compound & space group & system & functional & remark & result & lab value \\
\hline
NbWRu6Si4 (niobium tungsten ruthenium silicide) & #139 & pressurized to 6 GPa & hybrid DFT (HSE06) & without LO-TO splitting & highest zone-center phonon frequency 449 cm⁻¹ & - \\
Li$_{2}$O & Fm-3m, No. 225 & +1.5% uniaxial strain along [111] & DFT (LDA) & - & volume 7.6 Å³ per atom & unstrained Li2O (Fm-3m): volume 8.26 Å³/atom (diffraction) \\
Ta$_{5}$Cr & C2/m, No. 12 & - & DFT (r2SCAN) & - & shortest distance from Ta to its first shell of neighbours 2.689 Å; longest distance from Ta to its first shell of neighbours 3.436 Å & - \\
Sc$_{2}$AsSe & P4/mmm, No. 123 & - & DFT (LDA) & - & volume 19.1 Å³ per atom & - \\
Ta$_{2}$NbAsP$_{2}$ & Amm2, No. 38 & - & DFT-PBEsol & without LO-TO splitting & highest zone-center phonon frequency 375 cm⁻¹ & - \\
InAl$_{2}$PAs$_{2}$ & Imm2, No. 44 & at 2 GPa & MS1 & - & volume 23.4 Å³ per atom & - \\
Ti$_{5}$CuAl$_{4}$ & P4/mmm, No. 123 & - & PET-OMat-S (machine-learned potential) & - & volume 15.8 Å³ per atom & - \\
hexagonal ZrO & - & -0.8% uniaxial strain along [1-100] & hybrid DFT (HSE06) & - & lowest optical phonon at the zone centre (negative if imaginary) 195.6 cm⁻¹ & - \\
GeNb$_{3}$C$_{3}$Sn & Pmm2, No. 25 & - & rVV10 & - & density of states within about 0.2 eV of the Fermi level 0.502 states/eV per atom; shear modulus (Hill average) 29.94 GPa; Young's modulus (Hill average) 82.91 GPa; Poisson's ratio (Hill average) 0.385 & - \\
CaYPt$_{2}$ & Fm-3m, No. 225 & - & DFT (LDA) & - & density of states within about 0.2 eV of the Fermi level 0.406 states/eV per atom; mean Fermi velocity 8.453 10⁵ m/s & - \\
BaCa2LaIr & P4/mmm & - & DFT-PBEsol & - & formation energy -0.24 eV per atom & - \\
VRhIn & P4/nmm, No. 129 & - & optPBE-vdW & - & volume 17.0 Å³ per atom & - \\
Ba2MgCd3Ge4 & C222 & -1% biaxial strain in the (001) plane & DFT (r2SCAN) & doubtful & density of states within about 0.2 eV of the Fermi level 0.248 states/eV per atom & - \\
Sr3In2O5Se & P4/mmm & - & SevenNet-0 (machine-learned potential) & - & volume 18.1 Å³ per atom & - \\
CsIO$_{3}$ & R3m, No. 160 & - & hybrid DFT (HSE06) & - & calculated band gap 4.29 eV & band gap 4.2 eV (powder) \\
ordered Zr$_{0.5}$Ti$_{1.5}$PbO$_{2}$ & Amm2, No. 38 & - & hybrid DFT (HSE06) & - & density of states within about 0.4 eV of the Fermi level 0.155 states/eV per atom; spin polarisation near the Fermi level 15.34 %; largest spin moment on one atom 0.808 μB; energy of mixing from Zr2PbO2 and Ti2PbO2 in the I4/mmm structure -17.50 meV/atom & - \\
Zr2RuSi2 & Immm & +0.5% uniaxial strain along [001] & DFT-PBEsol & without LO-TO splitting & highest zone-center phonon frequency 447 cm⁻¹ & - \\
MgZrSiO$_{5}$ & Cc, No. 9 & - & TASK & - & mean electron effective mass 2.12 electron masses & - \\
AgAuSn$_{8}$ & C222, No. 21 & +1% biaxial strain in the (100) plane & hybrid DFT (HSE06) & doubtful & energy relative to the unstrained cell 1.130 meV/atom & - \\
W3V & Cmcm & - & DFT-PBEsol & - & density of states within about 0.2 eV of the Fermi level 0.400 states/eV per atom; shear modulus (Hill average) 127.8 GPa; Young's modulus (Hill average) 334.6 GPa; Poisson's ratio (Hill average) 0.309; longitudinal speed of sound in a polycrystal 5.265 km/s; transverse speed of sound in a polycrystal 2.769 km/s & - \\
LaAuAl & P-62m & on the lattice of LaNiAl & DFT (r2SCAN) & - & resistivity at 300 K 32.7 μΩ cm & - \\
BaS3 & Aea2 & - & DFT (r2SCAN) & - & lattice constant a 7.043 Å; lattice constant b 8.633 Å; lattice constant c 7.530 Å; density 3.387 g/cm³; mean distance to the nearest neighbour 2.343 Å; mean distance from S to its nearest neighbour 2.078 Å & BaS3 (P-421m): density 3.94 g/cm³ (single crystal, X-ray density, X-ray diffraction) \\
AsS2 & C2 & - & optB88-vdW & - & calculated smallest direct gap 1.691 eV & - \\
Mn2AlGe & I4mm & +2% uniaxial strain along [110] & optPBE-vdW & doubtful: the average over energy may be far from the value at the Fermi level itself, and can even change the other way & density of states within about 0.2 eV of the Fermi level 0.715 states/eV per atom & - \\